Computed values

| Formula | Space group | Case | expt. | Theory | Remark | Result |
|---|---|---|---|---|---|---|
| δ-vanadium nitride | - | - | - | r²SCAN | - | density of states within about 0.4 eV of the Fermi energy 0.846 states/eV per atom |
| SrNiRuGe2 (strontium nickel ruthenium germanide) | No. 119 | - | - | r²SCAN | - | density of states within about 0.4 eV of the Fermi energy 0.394 states/eV per atom |
| LaZnSi (lanthanum zinc silicide) | No. 109 | - | - | r²SCAN | - | density of states within about 0.4 eV of the Fermi energy 0.580 states/eV per atom |
| TiNbC (titanium niobium carbide) | No. 164 | 2 + 2 superlattice | - | MS-B86bl | - | density of states within about 0.4 eV of the Fermi energy 0.761 states/eV per atom |
| niobium monoselenide | No. 187 | - | - | LDA | - | density of states within about 0.4 eV of the Fermi energy 0.633 states/eV per atom |
| GdYIn2Al4 | P4/mmm | 2 + 2 superlattice | - | r²SCAN | - | density of states within about 0.4 eV of the Fermi energy 0.339 states/eV per atom; spin polarisation in the vicinity of the Fermi level -6.42 %; maximum local spin moment 6.842 Bohr magnetons |
| Sr6Sn2O (strontium tin oxide) | No. 164 | - | - | r²SCAN | doubtful: the average over energy may be far from the value at the Fermi level itself, and can even change the other way | density of states within about 0.4 eV of the Fermi energy 0.212 states/eV per atom |
| Ba-Sr-Pd-Pt compound Ba4Sr6PdPt | No. 59 | 2 + 2 superlattice | - | GGA-PBEsol | - | density of states within about 0.4 eV of the Fermi energy 1.023 states/eV per atom |
| Hf4InGaC2 | R-3m | 1 + 1 superlattice | - | r²SCAN | - | density of states within about 0.4 eV of the Fermi energy 0.262 states/eV per atom |
| Nb-Ni-Pt compound Nb2NiPt | No. 25 | 1 + 1 superlattice | - | r²SCAN | - | density of states within about 0.4 eV of the Fermi energy 0.911 states/eV per atom |
| Mo2RuPtSi2 (molybdenum ruthenium platinum silicide) | No. 14 | 2 + 2 superlattice | - | HSE | - | density of states within about 0.4 eV of the Fermi energy 0.471 states/eV per atom |
| L12 MnNi3 | Pm-3m | - | ordered moment = 3.18 μB (Cu3Au type, ordered, for Mn, 298 K, neutron diffraction) | WC | - | density of states within about 0.4 eV of the Fermi energy 1.124 states/eV per atom; spin polarisation in the vicinity of the Fermi level 17.15 %; maximum local spin moment 3.126 Bohr magnetons |
| V2Cr2GaSnC2 | No. 156 | 1 + 1 superlattice | - | GGA-PBEsol | - | density of states within about 0.4 eV of the Fermi energy 0.845 states/eV per atom; spin polarisation in the vicinity of the Fermi level 1.44 %; maximum local spin moment 0.310 Bohr magnetons |
| Mg-Ir-Zn compound MgIrZn | No. 38 | - | - | MGGAC | - | density of states within about 0.4 eV of the Fermi energy 0.257 states/eV per atom |
| full-Heusler Co2FeAl | - | - | CoFe0.5Al0.5 (Pm-3m): ordered moment = 2.68 μB (film, 10 nm, for Fe, 300 K, XMCD sum rules) | LDA | - | density of states within about 0.4 eV of the Fermi energy 0.633 states/eV per atom; spin polarisation in the vicinity of the Fermi level -31.08 %; maximum local spin moment 2.628 Bohr magnetons; magnetocrystalline anisotropy K per atom (K > 0 for an easy axis) 0.000 meV per atom; magnetocrystalline anisotropy energy density (positive for an easy axis) 0.000 MJ/m³; local orbital moment on the most magnetic species 0.052 Bohr magnetons |
| SrAuP (strontium gold phosphide) | No. 119 | - | - | optPBE-vdW | - | density of states within about 0.4 eV of the Fermi energy 0.229 states/eV per atom |
| Ni3Sb (nickel antimonide) | No. 194 | - | - | HSE | - | density of states within about 0.4 eV of the Fermi energy 0.447 states/eV per atom |
| Ge2Po2TeS | No. 2 | 2 + 2 superlattice | - | r2SCAN+rVV10 | - | density of states within about 0.4 eV of the Fermi energy 0.336 states/eV per atom |
| ScInSe2 | R3m | - | - | LDA | - | density of states within about 0.4 eV of the Fermi energy 0.149 states/eV per atom |
| Al-Ga compound AlGa | No. 12 | 2 + 2 superlattice | - | GGA-PBEsol | doubtful: it relaxed to a cell whose proportions differ from the given one's by over 8% | density of states within about 0.4 eV of the Fermi energy 0.396 states/eV per atom |
| Nb-Co-Cu compound NbCo4Cu | No. 216 | - | - | OFR2 | - | density of states within about 0.4 eV of the Fermi energy 1.148 states/eV per atom; spin polarisation in the vicinity of the Fermi level -48.24 %; maximum local spin moment 1.116 Bohr magnetons |
| Y-Zr-Co-Al compound YZrCo2Al | No. 44 | - | - | HSE | - | density of states within about 0.4 eV of the Fermi energy 0.578 states/eV per atom |
| Al2Ga2N2PAs | No. 38 | 1 + 1 superlattice | - | HSE | - | density of states within about 0.4 eV of the Fermi energy 0.042 states/eV per atom |
| La2VWN4 | P4/mmm | 1 + 1 superlattice | - | HISS | - | density of states within about 0.4 eV of the Fermi energy 0.282 states/eV per atom |